Na2MnSiSe4 [P-4] by HSE06 → calculated band gap 3.11 eV
C2H6Br2SSe [P21/c], at a pressure of 1.5 GPa by GW (G₀W₀@r²SCAN) → calculated band gap 4.09 eV
lithium barium orthosilicate [I-42m], (100) in-plane biaxial strain of +2% by rigid-ion Morse (force field) → volume 12.6 Å³/atom; vs measured: unstrained Li2BaSiO4 (P63cm): volume 12.55 Å³/atom (298 K, diffraction)
Li2ZnSnS4 [P-42c] by r2SCAN → density 3.198 g/cm³, mean distance to the nearest neighbour 2.373 Å, lattice constant a 5.614 Å, lattice constant c 10.75 Å, mean distance from the Li site to its 4 nearest neighbours 2.416 Å; vs measured: Li2ZnSnS4 (phase not stated): density 3.173 g/cm³ (calculated from X-ray cell)
Fe2NiSn [P4/mmm], on the lattice of Ir2NiSn by PBEsol (remark: without LO-TO splitting) → highest zone-center phonon frequency 231 cm-1
Ti2WC2 [P4/mbm] by r2SCAN → volume 10.6 Å³/atom
SrPt4Bi6 [C2/c] by MACE-MPA-0 (machine-learned potential) (remark: without LO-TO splitting) → highest zone-center phonon frequency 148 cm-1
La2Cu4P3 [I-4m2] by PBEsol → volume 17.2 Å³/atom
Na3Li3Zn2NiO6 [P31m] by MN15-L → largest spin moment on one atom 1.725 μB
MgLuCu2 [Cmcm] by r2SCAN → formation energy -0.13 eV/atom
hexagonal yttrium fluorosulfide by MS2 (remark: doubtful: it includes the strain energy of another functional's geometry) → formation energy -3.11 eV/atom
LaSi2 [I41/amd], on the lattice of CmSi2 by PBEsol → lowest optical phonon at the zone centre (negative if imaginary) 136.3 cm⁻¹
MgHg2Zn3S6 [Cm] by PET-OMAD-S (machine-learned potential) → formation energy -0.69 eV/atom
TiPd2NiGe2 [P-4m2], in the ZrPd2NiGe2 lattice by AM05 → calculated band gap 0.00 eV
La2Te2HF [P-6m2] by LDA → formation energy -2.12 eV/atom
PbCoS2 [P4/nmm] by r2SCAN → density 6.689 g/cm³, mean distance to the nearest neighbour 2.431 Å, lattice constant a 4.306 Å, lattice constant c 8.844 Å, mean distance from the Pb site to its 14 nearest neighbours 3.440 Å